DFT results

CAM-B3LYP predicts that chalcopyrite ZnSnAs2 (at the r2SCAN+rVV10 geometry) has a calculated E_gap of 2.85 eV. When it is measured, the band gap is 0.73 eV.
r2SCANh predicts that zincblende InSb [F-43m, no. 216] has a Debye temperature θD of 209 K. In the lab, InSb (F-43m) shows a Debye temperature of 203 K (referred to 0 K).
r2SCANh gives γ'-MoC a lattice parameter a of 3.024 Å and a lattice parameter c of 10.466 Å. Experiment gives it a = 2.932, c = 10.97 Å (γ', TiP type, probably stabilised by oxygen or other impurities).
PBE0 predicts that Cu2Sb-type Mn2Sb has a net magnetization of 0.31 μ_B/atom. When Mn2Sb (P4/nmm) is measured, the net moment is 0.58 μB/atom (roughly, on a bulk sample).
revTPSS predicts that perite (PbBiO2Cl) has a lattice parameter a of 5.651 Å, a b-axis length of 12.349 Å and a lattice parameter c of 5.601 Å. In experiments on PbBiO2Cl (Cmcm), a = 5.627, b = 12.425, c = 5.575 Å (diffraction, on the paper's own axes).
revPBE+D3 predicts that alpha-KNO3 [Pnma] has a lattice parameter a of 6.486 Å, a b-axis length of 5.526 Å and a lattice parameter c of 9.299 Å. In experiments on it, a = 6.431, b = 5.414, c = 9.166 Å (298 K, diffraction, on the paper's own axes).
HSEsol gives I1 Sb1 Te1 [C2/m, no. 12] a calculated E_gap of 1.15 eV. As measured, I1 Sb1 Te1 (phase not stated) has an optical gap of 1.28 eV (in the basal plane, light polarised E perpendicular to c).
r2SCAN meta-GGA predicts that α-ZrSi has a lattice parameter a of 7.006 Å, a b-axis length of 3.794 Å and a lattice parameter c of 5.317 Å. When it is measured, a = 6.968, b = 3.778, c = 5.291 Å (diffraction, on the paper's own axes).
vdW-DF3-opt2 gives Ba2 Ca1 Cu2 O8 Tl2 [I4/mmm, no. 139] a spin magnetic moment μS on the copper atom of 0.00 Bohr magnetons.
r2SCAN with independent particles and G0W0's gap, at long wavelengths gives perovskite KZnF3 [Pm-3m] (on the r2SCAN structure) an optical refractive index of 1.43 and a birefringence of 0.000. In experiments on it, the refractive index is 1.53 (at 589 nm).
MS2 predicts that As1 S4 Tl3 [Pnma, no. 62] has a lattice parameter a of 9.023 Å, a b-axis length of 10.829 Å and a lattice parameter c of 9.135 Å. As measured, As1 S4 Tl3 (Pnma) has a = 8.894, b = 10.855, c = 9.079 Å (diffraction, on the paper's own axes).
vdW-DF-cx, Reuss's bound, as under hydrostatic pressure predicts that YAB (YAl3(BO3)4) has a bulk modulus of 186 GPa.
RPBE gives hexagonal Na3Sb a formation enthalpy of -0.44 eV per atom. Experimentally, it has a formation enthalpy of -200 kJ/mol, or -0.53 eV/atom (298 K, thermochemical tables).
r2SCANh gives aragonite CaCO3 a static dielectric constant of 8.8. Measurements on it find a static permittivity of 8.67 (aragonite, at 1 MHz).
vdW-DF3-opt2 predicts that Na2MoO4 [Fd-3m] has a lattice parameter a of 9.087 Å. As measured, it has a = 9.109 Å (298 K, diffraction).
MS2 gives Th3P4-type Nd3Te4 (remark: 4f levels left out) a calculated E_gap of 0.00 eV.
MS2 gives zincblende CuCl [F-43m, no. 216] (remark: without LO-TO splitting) a highest Γ-point phonon frequency of 148 1/cm. Experiment gives it a highest zone-centre phonon of 173 cm⁻¹ (single crystal, 80 K, Raman).
rev-vdW-DF2 gives kagome FeGe a lattice parameter a of 4.936 Å and a lattice parameter c of 4.023 Å. When it is measured, a = 4.997 Å (hexagonal).
GGA-PBEsol gives GdPd [Cmcm] a formation enthalpy of -0.85 eV per atom. Measurements on it find a formation enthalpy of -165 kJ/mol (by direct synthesis calorimetry).
HSE06+D3 gives CaB6 [Pm-3m] a second-order elastic constant C33 of 480 GPa, a second-order elastic constant C44 of 45.3 GPa and a second-order elastic constant C66 of 45.3 GPa.
r2SCANh gives cubic double perovskite Ba2MgWO6 (r²SCAN-relaxed geometry) a calculated E_gap of 4.13 eV.
revPBE predicts that hexagonal CrH [P63/mmc, no. 194] has a net magnetization of 0.00 μ_B/atom.
r2SCAN+D4 gives K2Si2O5 [Cc] a formation enthalpy of -2.76 eV per atom. Experiment gives it a formation enthalpy of -2508.7 kJ/mol (monoclinic, 298 K).
optB88-vdW gives ZnB12O14(OH)10 [P21/c] a volume per atom of 8.9 Å^3/atom. Experiment gives it a volume of 8.94 Å³/atom (296 K, diffraction).
PBE+U predicts that perovskite RbCoF3 has a static dielectric constant of 7.7. In the lab, it shows a static permittivity of 6.14 (capacitance at 100 kHz).
r2SCANh predicts that Au1 Hf1 [P4/nmm, no. 129] has a formation enthalpy of -0.59 eV per atom.
GGA-PBE predicts that O1 Te1 Th1 [P4/nmm, no. 129] has a lattice parameter c of 7.715 Å. In experiments on it, a = 4.118, c = 7.549 Å (PbFCl type).
r2SCAN meta-GGA predicts that C15 ZrCo2 has a volume per atom of 14.0 Å^3/atom. When ZrCo2 (Fd-3m) is measured, the volume is 13.89 Å³/atom (diffraction).
rVV10 predicts that Cs1 Er1 Se3 Zn1 [Cmcm, no. 63] has a formation enthalpy of -1.41 eV per atom.
optB88-vdW predicts that rhombohedral B4C has a volume per atom of 7.4 Å^3/atom.
r2SCANh predicts that B1 Co2 [I4/mcm, no. 140] has a lattice parameter a of 4.911 Å and a lattice parameter c of 4.273 Å. Experiment gives it a = 5.006 Å (295 K, powder XRD).
PBE+D3 predicts that C15 ZrFe2 has a formation enthalpy of -0.32 eV per atom. Measurements on it find a formation enthalpy of -75 kJ/mol.